{"formula": "PtPd2Ni3Si3", "sg": "Pm, #6", "xc": "PBEsol", "mean density of states in a window of roughly ±0.2 eV centred on E_F [states/eV per atom]": 0.239}
{"formula": "ordered Si0.5Ge0.5", "sg": "Imm2, #44", "xc": "MACE-MPA-0 (machine-learned potential)", "atomic volume [Å³ per atom]": 22.9}
{"formula": "CdHg2S3", "sg": "Cm, #8", "case": "-2% isotropic strain within the (100) plane", "xc": "PBEsol+D3(BJ)", "atomic volume [Å³ per atom]": 23.8}
{"formula": "tetragonal Nb4N3", "case": "+2% isotropic strain within the (001) plane", "xc": "MACE-MPA-0 (machine-learned potential)", "strain energy [meV per atom]": 17.40, "average in-plane normal stress (+ tensile, − compressive) [GPa]": 10.92}
{"formula": "FeB-type hafnium monosilicide", "case": "+2.4% isotropic strain within the (100) plane", "measured": "HfSi (Pnma): a = 6.889, b = 3.772, c = 5.223 Å (diffraction, on the paper's own axes); unstrained HfSi (FeB type, Pnma): density 10.27 g/cm³", "xc": "PBEsol", "a-axis lattice constant [Å]": 6.709, "b lattice parameter [Å]": 3.856, "unit-cell parameter c [Å]": 5.335, "density ρ [g cm⁻³]": 9.941, "average distance from each atom to its closest neighbor [Å]": 2.606, "minimum first-shell distance around Si [Å]": 2.505}
{"formula": "ordered PdPtGe0.5Si0.5", "sg": "P-6m2, #187", "xc": "r2SCAN", "atomic volume [Å³ per atom]": 14.6}
{"formula": "Hf3Si3N8", "sg": "P-6, #174", "xc": "LDA", "atomic volume [Å³ per atom]": 13.1}
{"formula": "MgTiO3", "sg": "C2/m", "measured": "MgTiO3 (geikielite, rhombohedral, R-3): formation enthalpy -1573 kJ/mol (298 K)", "xc": "SevenNet-0 (machine-learned potential)", "formation energy [eV atom⁻¹]": -2.95}